beta-molybdenum disilicide in P6222, +3.6% shear strain between [1-100] and [0001] by r²SCAN (remark: doubtful: the gap is so narrow that the bands may be crossed or inverted) => computed smallest direct gap 0.674 eV
tetragonal In2GaP3 in I-4m2, -2.25% biaxial strain in the (001) plane, other dimensions held by HSE => computed smallest direct gap 1.881 eV
tetragonal Li2ScBS4 in I-4 by HSE12s+SOC => computed smallest direct gap 3.896 eV
B2NAs in P-4m2, at 5 GPa by QSGW => computed smallest direct gap 0.968 eV
2H-molybdenum ditelluride, +2% uniaxial strain along [11-20], other dimensions held by RS-DDH => computed smallest direct gap 1.201 eV [experimental value: unstrained MoTe2 (P63/mmc): smallest direct gap = 1.03 eV (room-temperature photoluminescence)]
cubic Pb2AlNbO6 in Fm-3m by HSE => computed smallest direct gap 3.739 eV
tetragonal Ga2AlBAs4 in P-42m by HSE => computed smallest direct gap 1.694 eV
HgS in Pmmn, on the lattice of HgSe by MS-PBEl => computed smallest direct gap 0.263 eV [experimental value: unstrained HgS (hexagonal, P3121): band gap = 2.0 eV (300 K)]
rhombohedral KHCl2 in R-3m by GGA-PBEsol => computed smallest direct gap 5.500 eV
orthorhombic Ca2Y2AgAuTe6 in Amm2 by HSE => computed smallest direct gap 1.497 eV
monoclinic Hf2TiSe4S2 in C2/m by HISS => computed smallest direct gap 1.215 eV
Sn3Si7 in I-4m2, at 1 GPa by HISS (remark: doubtful) => computed smallest direct gap 0.240 eV